Calculated properties

- Ba3ThSe7 (space group Imm2): r²SCAN+rVV10 shifted to the HSE06 gap refractive index na at 589 nm 2.72, refractive index along the b axis at 589 nm 2.64, refractive index for 589 nm light polarised parallel to the c-axis 2.70
- Cs2Al2O7H6 (space group Aea2, no. 41): r²SCAN shifted to the HSE06 gap refractive index na at 589 nm 1.57, refractive index along the b axis at 589 nm 1.57, refractive index for 589 nm light polarised parallel to the c-axis 1.56
- Rb2CdZnP2 (space group P-6m2): r²SCAN+rVV10 shifted to the HSE06 gap RI at 589 nm (polarization ⊥ c) 3.23, refractive index for 589 nm light polarised parallel to the c-axis 2.32
- Bi2BaSe4 (space group Cmcm, no. 63): r²SCAN shifted to the HSE06 gap+SOC refractive index na at 589 nm 4.65, refractive index along the b axis at 589 nm 4.23, refractive index for 589 nm light polarised parallel to the c-axis 4.25
- trigonal tellurium (space group P3_121, no. 152): r²SCAN+rVV10 shifted to the HSE06 gap RI at 589 nm (polarization ⊥ c) 7.14, refractive index for 589 nm light polarised parallel to the c-axis 6.90 [observed: refractive index = 4.95 (at 4000 nm, in the basal plane), refractive index = 6.2 (single crystal, at 8000 nm, along c)]
- TlCsSe4 (space group Cm, no. 8): r²SCAN+rVV10 shifted to the HSE06 gap refractive index along the b axis at 589 nm 1.38, refractive index along c* at a wavelength of 589 nm 2.96, refractive index na at 589 nm 4.13
- CdCa2TeO6 (space group P2_1/c, no. 14): r²SCAN shifted to the HSE06 gap n (λ = 589 nm, E at 20° to c) 1.93, refractive index at 589 nm in a direction 14° from the a axis 1.95, refractive index along the b axis at 589 nm 1.95
- Cs3PO3S (space group P21/m): r²SCAN shifted to the HSE06 gap refractive index along the b axis at 589 nm 1.76, n (λ = 589 nm, E at 46° to c) 1.76, refractive index at 589 nm in a direction 38° from the a axis 1.82
- RuCs2F8 (space group C2/m, no. 12): r²SCAN shifted to the HSE06 gap refractive index along the b axis at 589 nm 1.53, refractive index at 589 nm in a direction 30° from the a axis 1.54, n (λ = 589 nm, E at 45° to c) 1.67
- SrCuZnF6 (space group C2): r²SCAN shifted to the HSE06 gap n (λ = 589 nm, E at 51° to c) 1.43, index of refraction at 589 nm along a principal axis tilted 5° from b 1.47, refractive index at 589 nm in a direction 27° from the a axis 1.47
- C2H7N4NaO2 (space group Pnma, no. 62): r²SCAN+rVV10 shifted to the HSE06 gap refractive index na at 589 nm 1.69, refractive index along the b axis at 589 nm 1.50, refractive index for 589 nm light polarised parallel to the c-axis 1.71
- Cr2Mn6Ca7SrO23 (space group P1, no. 1): r²SCAN+U shifted to the HSE06 gap index of refraction at 589 nm approximately perpendicular to the bc-plane 1.93, n (λ = 589 nm, E nearly ⊥ ab) 2.59, index of refraction at 589 nm along a principal axis tilted 4° from b 2.67
- GaBaSbO5 (space group C2/c, no. 15): r²SCAN shifted to the HSE06 gap n (λ = 589 nm, E at 24° to c) 1.86, refractive index at 589 nm in a direction 48° from the a axis 1.90, refractive index along the b axis at 589 nm 1.91
- Zn4KAs3 (space group R-3m, no. 166): r²SCAN shifted to the HSE06 gap RI at 589 nm (polarization ⊥ c) 4.23, refractive index for 589 nm light polarised parallel to the c-axis 3.85
- cobalt titanium trioxide (space group R-3, no. 148): r²SCAN+U shifted to the HSE06 gap RI at 589 nm (polarization ⊥ c) 2.42, refractive index for 589 nm light polarised parallel to the c-axis 2.27
- InK3Se3 (space group C2/m, no. 12): r²SCAN+rVV10 shifted to the HSE06 gap refractive index at 589 nm in a direction 37° from the a axis 2.05, refractive index along the b axis at 589 nm 2.15, n (λ = 589 nm, E at 47° to c) 2.16